PBEsol predicts that Co1 Ge1 Ru1 Si1 (P4mm) has a volume of 12.7 Å³ per atom.
SevenNet-0 (machine-learned potential) predicts that Co6 Ni3 Ta2 V1 (R3m) has a volume of 11.8 Å³ per atom.
MEAM (force field) gives L10 CuNi (P4/mmm) a volume of 11.4 Å³ per atom.
PBEsol predicts that hexagonal lanthanum oxide has a volume of 16.0 Å³ per atom. Experiment gives La2O3 (Ia-3) a volume of 18.62 Å³/atom (diffraction).
PET-OMat-S (machine-learned potential) gives Cr3 Fe2 (C2/m) a volume of 11.4 Å³ per atom.
MACE-MPA-0 (machine-learned potential) predicts that Zn2CdHg3Te6 (Cm) has a volume of 34.4 Å³ per atom.
SevenNet-l3i5 (machine-learned potential) predicts that β-silicon nitride (P6₃/m) has a volume of 10.6 Å³ per atom. Measurements on Si3N4 (P63/m) find a volume of 10.42 Å³/atom (diffraction).
PBE+D3(BJ) predicts that S3 Sb4 Te3 (P2₁/m) has a volume of 27.9 Å³ per atom.